Compound, Symmetry, System, experimental value, Theory, Remark, Result
Co2Ni2PtCuAl6, "Pmm2, orthorhombic", -, -, PBEsol, -, formation energy from the elements -0.62 eV atom⁻¹
Si6Sn3GeC2, P3, "neutral Si vacancy (site 2 of 2), 36-atom cell, from the pure elements", -, PET-MAD-S 1.6 (machine-learned potential), -, formation energy E_f 2.99 eV
PdCoO2 delafossite, -, "(10-10) surface, 6.6 Å film", "PdCoO2 (R-3m): work function = 7.8 eV (single crystal, (0001) face, scanning tunnelling microscopy)", PW91, -, work function Φ 4.82 eV
CdAlInO4, Imma, -, -, LDA (VWN), doubtful: it includes the strain energy of another functional's geometry, ΔH_mix relative to CdIn2O4 (Fd-3m) and CdAl2O4 (Fd-3m) 32.04 meV/atom
InGa2N3, P63mc, -, -, PBE, -, lattice parameter along the a axis 3.336 Å; c 16.40 Å
Cu4InGaAl2O8, "P2/m, monoclinic", -, -, r²SCAN, doubtful: it includes the strain energy of another functional's geometry, formation energy from the elements -1.83 eV atom⁻¹
tantalum disilicide, "P3_112, trigonal", "neutral H in an interstitial position, 27-atom cell", -, PBE, -, greatest distance moved by any host atom 0.143 Å
LiNbO3-type lithium tantalate, -, -, "a = 5.143 Å (298 K), density = 7.45 g/cm³ (3m, single crystal)", r²SCAN, -, lattice parameter along the a axis 5.137 Å; c 13.80 Å; mass per unit volume 7.452 g/cm^3; avg. NN distance r_NN 1.936 Å; smallest interatomic separation 1.911 Å
SiGe3, "P3m1, trigonal", -, -, PET-OMAD-S (machine-learned potential), -, enthalpy of mixing ΔH_mix with respect to pure P63/mmc silicon and P63/mmc germanium 9.503 meV/atom
Fe3Sn, "Fm-3m, cubic", "(110) surface, 8.4 Å film", -, SevenNet-0 (machine-learned potential), -, surface energy σ 1.10 J/m^2
Pt4GeSi3, "Pm, monoclinic", -, -, r²SCAN, -, electronic density of states near the Fermi level (within about 0.4 eV) 0.248 states/eV per atom
Al3InC2O2, "P3m1, trigonal", -, -, r²SCAN, doubtful: it includes the strain energy of another functional's geometry, ΔH_mix relative to In2CO (P3m1) and Al2CO (P3m1) 102.0 meV/atom